DD-r2SCANH predicts that C₅GeSi₅Sn in P3, no. 143 has a calculated widest DOS gap near the Fermi level EF of 2.727 eV and a calculated energy of the lowest unoccupied state relative to the highest occupied state of 2.727 eV.
HSE06 hybrid DFT predicts that a Cl dopant on an O site in F₄K₂O₂Ru in C2/m, no. 12 (sublattice concentration 1/8) has a calculated widest DOS gap near the Fermi level EF of 2.891 eV, a calculated energy of the lowest unoccupied state relative to the highest occupied state of 2.891 eV and a total magnetization of the cell of 3 μ_B.
r2SCANh gives As₁₀B₂₃Hg₂P₁₀Sb₅ in C2, no. 5 (far configuration) a calculated widest DOS gap near the Fermi level EF of 0.471 eV and a calculated energy of the lowest unoccupied state relative to the highest occupied state of 0.471 eV.
TPSSh gives a Zn dopant on a B site (site 2 of 2) in B₄CaO₇ in Pmn2₁, no. 31 (sublattice concentration 1/16) a calculated widest DOS gap near the Fermi level EF of 5.816 eV, a calculated energy of the lowest unoccupied state relative to the highest occupied state of 1.373 eV, a total magnetization of the cell of 1 μ_B and a largest on-site spin moment of 0.359 μ_B.
HISS predicts that a Na dopant on a Ba site (site 1 of 3) in hexagonal perovskite Ba₅O₁₅Ta₄ (sublattice concentration 1/5) (remark: doubtful: the k-mesh, or the interpolation on it, may be too coarse) has a calculated widest DOS gap near the Fermi level EF of 4.740 eV. In experiments on undoped Ba5O15Ta4 (P-3m1), the band gap is 3.98 eV (powder, UV-vis diffuse reflectance).
PBEsol0 gives an Ir dopant on a Nb site (6-fold site) in hexagonal perovskite Ba₅Nb₄O₁₅ (sublattice concentration 1/4) (remark: doubtful: the run may have ended in a false, metastable or unconverged electronic or spin state) a calculated widest DOS gap near the Fermi level EF of 2.301 eV, a calculated energy of the lowest unoccupied state relative to the highest occupied state of 0.000 eV and a largest on-site spin moment of 0.970 μ_B. In experiments on undoped Ba5Nb4O15 (P-3m1), the band gap is 3.59 eV (powder, UV-vis diffuse reflectance).
PBEsol+D3 predicts that a neutral Zn antisite on the Cd site in Cd₂SnTe₅Zn₂ in Cm, no. 8 (30 atoms/cell) has a calculated widest DOS gap near the Fermi level EF of 0.965 eV and a calculated energy of the lowest unoccupied state relative to the highest occupied state of 0.965 eV.
HSE06 hybrid DFT gives CaH₂O₅SiZn in Cc, no. 9 a calculated widest DOS gap near the Fermi level EF of 5.549 eV and a calculated energy of the lowest unoccupied state relative to the highest occupied state of 5.549 eV.
r2SCANh gives a Ba dopant on a Sr site (8-fold site) in O₅SiSr₃ in I4/mcm, no. 140 (sublattice concentration 1/12) a calculated widest DOS gap near the Fermi level EF of 5.142 eV and a calculated energy of the lowest unoccupied state relative to the highest occupied state of 5.142 eV.
mTASK gives a neutral P vacancy in Al3PAs2 in C2 (48-atom cell) (remark: doubtful: the moment doesn't fit the electron count, so bands are partly filled on this k-mesh) a calculated widest DOS gap near the Fermi level EF of 0.932 eV and a calculated energy of the lowest unoccupied state relative to the highest occupied state of 0.932 eV.
DFT (PBEsol) gives a neutral O monovacancy (site 3 of 4) in Mg₇O₈Zn in Pmmm, no. 47 (32 atoms/cell) a calculated widest DOS gap near the Fermi level EF of 2.509 eV and a calculated energy of the lowest unoccupied state relative to the highest occupied state of 2.509 eV.
HSE06 hybrid DFT predicts that In₂O₆SiZn in R3̄, no. 148 has a calculated widest DOS gap near the Fermi level EF of 3.438 eV and a calculated energy of the lowest unoccupied state relative to the highest occupied state of 3.438 eV.